GGA-PBE run on Al3O4 (Imma) finished: cell length a = 5.570 Å, b lattice parameter = 6.091 Å, lattice constant c = 8.129 Å, ρ = 3.491 g/cc, average nearest-neighbor distance = 1.925 Å, shortest bond length from Al to its first coordination sphere = 1.895 Å
GGA-PBEsol run on Sn3SeTe2 (#164), biaxial ε_∥ = +1.2%, (0001) plane finished: cell length a = 4.417 Å, lattice constant c = 10.54 Å, ρ = 6.434 g/cc, average nearest-neighbor distance = 3.075 Å, shortest bond length from Te to its first coordination sphere = 3.144 Å, maximum first-shell Te–neighbour separation r_max = 3.145 Å
GGA-PBE run on CdSb (#61), biaxial ε_∥ = -3%, (010) plane finished: cell length a = 6.399 Å, b lattice parameter = 8.659 Å, lattice constant c = 8.458 Å, ρ = 6.637 g/cc, average nearest-neighbor distance = 2.847 Å, shortest bond length from Sb to its first coordination sphere = 2.847 Å; vs observed: CdSb (Pbca): a = 6.471 Å (286 K, on the paper's own axes); unstrained CdSb (Pbca): density = 6.92 g/cm³ (300 K)
GGA-PBEsol run on CdCoO3 (#123) finished: cell length a = 3.604 Å, lattice constant c = 3.941 Å, ρ = 7.114 g/cc, average nearest-neighbor distance = 1.985 Å, shortest bond length from Co to its first coordination sphere = 1.802 Å, maximum first-shell Co–neighbour separation r_max = 1.971 Å
r2SCAN+D3(BJ) run on Ga4S3Te3 (#12), under an applied pressure of 3 GPa finished: cell length a = 18.37 Å, b lattice parameter = 3.644 Å, lattice constant c = 6.667 Å, ρ = 5.720 g/cc, average nearest-neighbor distance = 2.452 Å, first-shell ⟨d⟩ at the Ga site = 2.566 Å
GGA-PBEsol run on Cs4TiSe4 (#215) finished: cell length a = 7.080 Å, ρ = 4.189 g/cc, average nearest-neighbor distance = 2.922 Å
r²SCAN run on Au2P3 (C2/m), +4.5% uniaxial strain along [001] finished: cell length a = 5.821 Å, b lattice parameter = 14.20 Å, lattice constant c = 4.944 Å, ρ = 8.316 g/cc, average nearest-neighbor distance = 2.270 Å, shortest bond length from P to its first coordination sphere = 2.214 Å; vs observed: Au2P3 (C2/m): a = 5.863, b = 14.439, c = 4.674 Å (X-ray diffraction, on the paper's own axes)
GGA-PBEsol run on Sc3InAlN5 (I4mm) finished: cell length a = 3.150 Å, lattice constant c = 22.23 Å, ρ = 5.220 g/cc, average nearest-neighbor distance = 2.130 Å, shortest bond length from N to its first coordination sphere = 2.021 Å, maximum first-shell N–neighbour separation r_max = 2.424 Å
GGA-PBE run on ScZnTlC2 (#115), under an applied pressure of 5 GPa finished: cell length a = 3.841 Å, lattice constant c = 5.439 Å, ρ = 7.010 g/cc, average nearest-neighbor distance = 2.265 Å, shortest bond length from Sc to its first coordination sphere = 2.198 Å, maximum first-shell Sc–neighbour separation r_max = 2.198 Å
r²SCAN run on AlGaAsP (#25), biaxial ε_∥ = +2.4%, (010) plane finished: cell length a = 4.030 Å, b lattice parameter = 3.890 Å, lattice constant c = 11.40 Å, ρ = 3.763 g/cc, average nearest-neighbor distance = 2.422 Å, shortest bond length from As to its first coordination sphere = 2.455 Å
GGA-PBE run on GaNbO4 (#65), biaxial ε_∥ = +1.5%, (001) plane finished: cell length a = 6.645 Å, b lattice parameter = 6.902 Å, lattice constant c = 3.017 Å, ρ = 5.439 g/cc, average nearest-neighbor distance = 1.996 Å, shortest bond length from O to its first coordination sphere = 1.996 Å
GGA-PBEsol run on rutile WO2, biaxial ε_∥ = -1.2%, (001) plane finished: cell length a = 4.907 Å, lattice constant c = 2.698 Å, ρ = 11.03 g/cc, average nearest-neighbor distance = 1.951 Å, shortest bond length from O to its first coordination sphere = 1.951 Å, maximum first-shell O–neighbour separation r_max = 2.032 Å; vs observed: unstrained WO2 (monoclinic, P21/c): density = 10.8 g/cm³ (298 K)
GGA-PBEsol run on LiNbO3 (C2/m), -0.8% uniaxial strain along [010] finished: cell length a = 5.042 Å, b lattice parameter = 9.547 Å, lattice constant c = 5.049 Å, ρ = 4.135 g/cc, average nearest-neighbor distance = 1.970 Å, shortest bond length from Li to its first coordination sphere = 2.037 Å; vs observed: unstrained LiNbO3 (R3c): density = 4.64 g/cm³ (298 K)
GGA-PBEsol run on SnSiO4 (#4), uniaxial strain ∥ [001]: +0.75% finished: cell length a = 5.255 Å, b lattice parameter = 8.858 Å, lattice constant c = 5.333 Å, ρ = 3.229 g/cc, average nearest-neighbor distance = 1.677 Å, shortest bond length from O to its first coordination sphere = 1.614 Å
DFT-LDA run on CdZnS2 (P-4m2), -1% uniaxial strain along [110] finished: cell length a = 3.879 Å, lattice constant c = 5.627 Å, ρ = 4.745 g/cc, average nearest-neighbor distance = 2.356 Å, shortest bond length from Cd to its first coordination sphere = 2.485 Å, maximum first-shell Cd–neighbour separation r_max = 2.485 Å
GGA-PBE run on Bi3Sb (#8) finished: cell length a = 8.408 Å, b lattice parameter = 4.529 Å, lattice constant c = 7.848 Å, ρ = 8.741 g/cc, average nearest-neighbor distance = 3.047 Å, conventional-cell β = 107.9 degrees
GGA-PBEsol run on CuInO2 (#156), uniaxial strain ∥ [0001]: +1% finished: cell length a = 3.425 Å, lattice constant c = 5.396 Å, ρ = 6.374 g/cc, average nearest-neighbor distance = 2.058 Å, shortest bond length from O to its first coordination sphere = 2.003 Å, maximum first-shell O–neighbour separation r_max = 2.201 Å
GGA-PBE run on Ba3HfTi2O9 (#99), biaxial ε_∥ = -3.6%, (001) plane finished: cell length a = 3.948 Å, lattice constant c = 13.60 Å, ρ = 6.504 g/cc, average nearest-neighbor distance = 2.099 Å, shortest bond length from O to its first coordination sphere = 1.790 Å, maximum first-shell O–neighbour separation r_max = 2.649 Å
r²SCAN run on InH2F (#123) finished: cell length a = 3.753 Å, lattice constant c = 4.290 Å, ρ = 3.733 g/cc, average nearest-neighbor distance = 1.944 Å, shortest bond length from H to its first coordination sphere = 1.876 Å, maximum first-shell H–neighbour separation r_max = 1.876 Å
GGA-PBEsol run on In4Sb3Bi (#25) finished: cell length a = 4.644 Å, b lattice parameter = 9.296 Å, lattice constant c = 6.569 Å, ρ = 6.052 g/cc, average nearest-neighbor distance = 2.835 Å
PBE+U run on BaHoFe4O7 (#4) finished: cell length a = 6.348 Å, b lattice parameter = 9.224 Å, lattice constant c = 6.366 Å, conventional-cell β = 91.30 degrees
GGA-PBEsol run on Be2TaScSn2 (#164), under an applied pressure of 4 GPa finished: cell length a = 3.958 Å, lattice constant c = 7.166 Å, ρ = 8.221 g/cc, average nearest-neighbor distance = 2.479 Å, average Sn-site bond length (3 nearest neighbors) = 2.339 Å
GGA-PBE run on Sr2Ta2O7 (#227) finished: cell length a = 10.74 Å, ρ = 6.966 g/cc, average nearest-neighbor distance = 2.096 Å
rev-vdW-DF2 run on MoVS4 (#187) finished: cell length a = 3.164 Å, lattice constant c = 12.07 Å, ρ = 4.366 g/cc, average nearest-neighbor distance = 2.379 Å
GGA-PBE run on KRu4O8 (#87), uniaxial strain ∥ [001]: +0.5% finished: cell length a = 9.923 Å, lattice constant c = 3.181 Å, ρ = 6.059 g/cc, average nearest-neighbor distance = 2.041 Å, shortest bond length from Ru to its first coordination sphere = 1.934 Å, maximum first-shell Ru–neighbour separation r_max = 2.062 Å; vs observed: unstrained KRu4O8 (I4/m): a = 9.885, c = 3.127 Å (diffraction)
r²SCAN run on SnGe2SiO8 (#44) finished: cell length a = 6.238 Å, b lattice parameter = 6.355 Å, lattice constant c = 5.835 Å, ρ = 6.030 g/cc, average nearest-neighbor distance = 1.844 Å
GGA-PBEsol run on SrBiNO2 (I4/mcm), at 5 GPa finished: cell length a = 5.816 Å, lattice constant c = 8.370 Å, ρ = 8.037 g/cc, average nearest-neighbor distance = 2.204 Å, shortest bond length from N to its first coordination sphere = 2.092 Å, maximum first-shell N–neighbour separation r_max = 2.092 Å
r²SCAN run on In3NP2 (#6), biaxial ε_∥ = -0.8%, (001) plane finished: cell length a = 6.804 Å, b lattice parameter = 3.926 Å, lattice constant c = 9.721 Å, ρ = 5.377 g/cc, average nearest-neighbor distance = 2.322 Å, shortest bond length from In to its first coordination sphere = 2.185 Å
PBE+U run on Gd2V2Cr2P5 (#72) finished: cell length a = 7.663 Å, b lattice parameter = 16.28 Å, lattice constant c = 5.418 Å
GGA-PBEsol run on GaAl3N4 (#215) finished: cell length a = 4.409 Å, ρ = 4.004 g/cc, average nearest-neighbor distance = 1.903 Å, shortest bond length from Ga to its first coordination sphere = 1.950 Å, maximum first-shell Ga–neighbour separation r_max = 1.950 Å
GGA-PBEsol run on MoW3Se6Te2, freestanding sheet, uniaxial strain ε_yy = +2%, y in-plane and ⊥ shortest lattice vector finished: cell length a = 6.746 Å, b lattice parameter = 11.53 Å, average nearest-neighbor distance = 2.552 Å, thickness between the outermost atoms = 3.544 Å, shortest bond length from W to its first coordination sphere = 2.519 Å, maximum first-shell W–neighbour separation r_max = 2.724 Å
r²SCAN run on fluorite-type LuH2 finished: cell length a = 4.993 Å, ρ = 9.445 g/cc, average nearest-neighbor distance = 2.162 Å; vs observed: a = 5.033 Å (fluorite type), density = 9.22 g/cm³ (fluorite)